Simulation summary

| compound | symmetry | system | experiment | theory | remark | calculated VBM–CBM gap [eV] |
|---|---|---|---|---|---|---|
| CaCdC2N4 | R-3m | superlattice period 1 + 1 | - | LAK | - | 3.25 |
| KLa2NbO6 | C2/m | biaxially strained by -2% in the (001) plane | - | HSEsol | - | 5.18 |
| InAl4N2As3 | I-4m2 | - | - | M06-SX | - | 0.00 |
| Cu3Ni | Fm-3m | on the lattice of Cu3Al | unstrained Cu0.75Ni0.25 (alloy, Fm-3m): band gap 0 eV (metallic, no gap) | N12-SX | - | 0.00 |
| ScNiSn | P6_3mc | - | - | PBEsol+DMFT | - | 0.00 |
| Pt2AuZn | Pmm2 | - | - | HSE06 | - | 0.00 |
| arsenopyrite-type iridium pernitride | - | under uniaxial strain of +1.5% in the [100] direction, other dimensions fixed | - | PBEsol | - | 0.42 |
| LaAlOTe2 | Pca2_1 | - | - | HSE06 | - | 1.61 |
| Sc2S3 (scandium(III) sulfide) | R-3c | biaxially strained by +0.8% in the (11-20) plane | unstrained Sc2S3 (Fddd): band gap 2.8 eV | HSE06 | - | 2.60 |
| W2V3C5 | P-6m2 | - | - | LDA | - | 0.00 |
| La2Al2Te | R-3m | - | - | HSE06 | - | 0.00 |
| trirutile MgBi2O6 | - | biaxially strained by +1% in the (001) plane | MgBi2O6 (P42/mnm): band gap 1.8 eV (approximate, n-type conducting) | BEEF-vdW | doubtful: the k-points may have missed a band edge, or a crossing of bands | 0.16 |
| ZnHgSeTe | P3m1 | - | - | HSE06 | - | 0.20 |
| chalcopyrite magnesium silicon arsenide | - | biaxially strained by -3% in the (001) plane | unstrained MgSiAs2 (I-42d): band gap 1.83 eV | LDA | - | 1.35 |
| Nb5Pd | Cmmm | biaxially strained by -2% in the (010) plane | - | HSE06 | - | 0.00 |
| VInO2 | R-3m | - | - | HSE06 | doubtful | 0.66 |